Calculated properties

Sc2ZnVO6 (space group P1), N substituting for O (site 3 of 6), 1 in 18
functional: HSE
lattice constant a: 5.260 Å
lattice constant b: 5.244 Å
lattice constant c: 5.557 Å
mean distance from the doped site to its 4 nearest neighbours: 2.064 Å
change in volume per atom: 1.007 %

scheelite-type UGeO4
functional: GGA-PBEsol
lattice constant a: 5.087 Å
lattice constant c: 10.98 Å
experiment: a = 5.084, c = 11.226 Å (diffraction)

Pt6NiZn2 (space group Fmmm)
functional: r²SCAN
lattice constant a: 3.886 Å
lattice constant b: 11.24 Å
lattice constant c: 11.74 Å

L12 Pt3In, point defect Y_{In}, x_Y = 12.5%
functional: r²SCAN
lattice constant a: 4.030 Å
mean distance from the doped site to its 12 nearest neighbours: 2.878 Å
change in volume per atom: 0.818 %

Al1 Au2 Zn2 (space group Cmc21)
functional: GGA-PBEsol
lattice constant a: 4.376 Å
lattice constant b: 13.67 Å
lattice constant c: 5.280 Å
density: 11.60 g/cm³
mean distance to the nearest neighbour: 2.613 Å
shortest distance between two atoms: 2.581 Å

Pt2 W1 (space group Immm)
functional: r²SCAN
lattice constant a: 2.771 Å
lattice constant b: 3.957 Å
lattice constant c: 8.298 Å

Ba1 O5 Si1 Zr1 (space group C2/c)
functional: r²SCAN
lattice constant a: 7.049 Å
lattice constant b: 9.432 Å
lattice constant c: 7.565 Å

Cu3 Ti1 (space group P63/mmc), point defect Zn_{Cu}, substituted fraction x = 1/18
functional: r²SCAN
lattice constant a: 5.359 Å
lattice constant c: 4.176 Å
mean distance from the doped site to its 12 nearest neighbours: 2.648 Å
change in volume per atom: 0.744 %

Pd7 Sn1 (space group Fm-3m), point defect Pb_{Sn}, substituted fraction x = 1/4
functional: r²SCAN
lattice constant a: 7.937 Å
mean distance from the doped site to its 12 nearest neighbours: 2.839 Å
change in volume per atom: 0.667 %

Ag2 Cd1 Sn1 Te4 (space group I-42m), point defect Sb_{Te}, substituted fraction x = 1/16
functional: r²SCAN
lattice constant a: 6.454 Å
lattice constant c: 13.02 Å
mean distance from the doped site to its 4 nearest neighbours: 2.767 Å
change in volume per atom: -0.376 %

Nb2 Pt1 Ti1 (space group P42/mmc)
functional: r²SCAN
lattice constant a: 5.130 Å
lattice constant c: 5.121 Å

titanium(III) oxychloride (TiOCl) (space group Pmmn)
functional: r²SCAN+D3(BJ)
lattice constant a: 3.245 Å
lattice constant b: 3.989 Å
lattice constant c: 7.424 Å
density: 3.432 g/cm³
mean distance to the nearest neighbour: 2.133 Å
mean spacing of the layers: 7.424 Å
experiment: a = 3.361, b = 3.786, c = 8.045 Å (diffraction, on the paper's own axes), density = 3.14 g/cm³ (orthorhombic)